Computed values

compound, symmetry, case, method, remark, volume [A^3/atom], observed
AlInS3, "Cc, #9", -, r2SCAN meta-GGA, -, 27.2, -
CdSn3TeSSe2, "Amm2, #38", -, DFT (PBEsol), -, 26.4, -
MgZrMn4, "F-43m, #216", -, DFT (PBEsol), -, 13.2, -
Sr3La2O5Te, "P4/mmm, #123", -, DFT-LDA, -, 21.2, -
BaYAg2, "P4/mmm, #123", -, HSE06 hybrid DFT, -, 29.0, -
MgIr2Sn2, P-3m1, -1.5% biaxial strain in the (11-20) plane, PET-OMat-S (machine-learned potential), -, 19.0, -
CaMgZnWO6, "R3, #146", -, PET-OMAD-S (machine-learned potential), -, 11.5, -
Zr4AgAl3, "Pmmm, #47", -, PET-OMAD-S (machine-learned potential), -, 18.9, -
cubic perovskite BaNbO3, -, -, PET-OMAD-S (machine-learned potential), -, 13.6, volume 13.18 Å³/atom (diffraction)
KNa2AuO2, Pnnm, -, DFT-LDA, -, 16.8, volume 18.71 Å³/atom (diffraction)
ordered Sn0.125Ge0.125Si0.75, "Pm, #6", -, DFT (PBEsol), -, 21.9, -
MgZnSnO4, "Imma, #74", -, rigid-ion Morse (force field), -, 11.5, -
tetragonal copper mercury iodide, -, under uniaxial strain of +3% in the [001] direction, GFN1-xTB (tight binding), -, 33.8, unstrained Cu2HgI4 (I-42m): volume 32.45 Å³/atom (diffraction)
LaSn, "Cmcm, #63", -, DFT (PBEsol), -, 30.9, -
V6Ga2C, Immm, -, DFT (PBEsol), -, 12.5, -
antifluorite dimagnesium carbide, -, -, r2SCAN meta-GGA, -, 13.3, -
Cd3Pd3Zn2, "Immm, #71", -, r2SCAN+rVV10, -, 16.0, -
Zr2Cd3, P4/nmm, -, HSE12s, -, 21.8, -
ZrZnInAl, "Pmmm, #47", -, HSE12s, -, 18.5, -
LiFeO6Cl, "P312, #149", -, r2SCAN+rVV10, -, 9.4, -
Sc3Al2GaN6, P3m1, -, PET-MAD-S 1.6 (machine-learned potential), -, 12.5, -
ordered Al0.5Ga0.5N, "P4/mmm, #123", periodic 3/3 multilayer, DFT (PBEsol), -, 8.9, -
ZrPtGa, P63/mmc, -, HSE06 hybrid DFT, -, 17.1, -
Hg2WMoN4, "P-6m2, #187", -, MACE-MPA-0 (machine-learned potential), doubtful: it relaxed to a cell whose proportions differ from the given one's by over 8%, 15.1, -
CoB, Pnma, -, r2SCAN meta-GGA, -, 7.6, volume 7.86 Å³/atom (diffraction)
ordered Sn0.6Ge0.4Te2, "P-3m1, #164", -, r2SCAN+rVV10, doubtful: it relaxed to a cell whose proportions differ from the given one's by over 8%, 30.0, -
YAgO, "P4/nmm, #129", -, r2SCAN meta-GGA, -, 18.4, -
Ac2Lu2Te3S3, "Cm, #8", -, HSE06 hybrid DFT, -, 29.5, -
Mg2Y2LuIn, "P-3m1, #164", under biaxial strain of +1.5% in the (0001) plane, r2SCAN+SOC, -, 27.0, -
BaSbO3, R-3, -0.75% biaxial strain in the (11-20) plane, HSE06 hybrid DFT, -, 15.0, -
KNbO3 (potassium niobium oxide), "Amm2, #38", under biaxial strain of +0.8% in the (010) plane, DFT (PBEsol), -, 13.0, unstrained KNbO3 (Amm2): volume 12.94 Å³/atom (diffraction)
Na2Te5, "C2/m, #12", -, SevenNet-l3i5 (machine-learned potential), -, 33.6, -